Q: What does r2SCAN give for a (0 1 0)-oriented surface of ZrAsTe (Immm)?
A: The surface energy is 0.38 J/m2.

Task: estimate the r2SCAN result for a (01-12)-oriented surface of Sc₃Cu₂Ga (P-3m1).
Answer: work function 3.34 eV

Q: What does r2SCAN give for Co₃CuN (Pm-3m)?
A: The bulk modulus is 214 GPa.

Task: estimate the r2SCAN result for La2NiGa (P21/m).
Answer: shear modulus 17.4 GPa and Young's modulus 47 GPa

Task: estimate the r2SCAN result for antiperovskite Mn3ZnN (Pm-3m).
Answer: volume 12.3 Å³/atom
In the lab, it shows a volume of 11.88 Å³/atom (diffraction).

Task: estimate the the RPA on formation and cohesion (on r²SCAN's orbitals) result for alpha-zinc orthovanadate.
Answer: formation energy by the RPA -2.064 eV per atom

Task: estimate the HSE06 result for ordered Ta₀.₅Nb₀.₅O₂ (I4₁).
Answer: theoretical band gap 1.22 eV

Task: estimate the r²SCAN+rVV10 result for a (01-11)-oriented surface of NiAgBi₂ (P-3m1) (nonmagnetic calculation).
Answer: surface energy 0.84 J/m2

Q: What does r2SCAN give for the (311) surface of RbBi2 (Fd-3m) (remark: perhaps lowered by a distortion)?
A: The surface energy is 0.21 J/m2.

Q: What does r2SCAN give for LaMg5Hg2 (Immm)?
A: The magnetic moment is 0.00 μB/atom.

Q: What does r2SCAN give for a (0 0 1)-oriented surface of Sr₂Ca₂As₂O (I4/mmm)?
A: The ionization potential is 2.96 eV.

Task: estimate the r2SCAN result for Ru₃Si (P4/mmm).
Answer: formation energy -0.25 eV/atom

Q: What does PBEsol+DMFT at 600 K give for potassium manganese phosphate (P-1)?
A: The magnetic ions' share of the states at the poorer edge of that gap is 0.00 %.

Q: What does r2SCAN give for a (1 0 1)-oriented surface of Co₃Ga₂Ge₂ (Immm)?
A: The work function is 4.81 eV.

Q: What does r2SCAN give for Tm₃Cu₄Ge₄ (Immm)?
A: The density is 9.40 g/cm³, the energy above competing phases is -36 meV/atom and the states at Fermi level is 0.19 per eV per atom.

Q: What does r²SCAN+U give for LuWO4 (P-1)?
A: The formation energy is -2.86 eV/atom.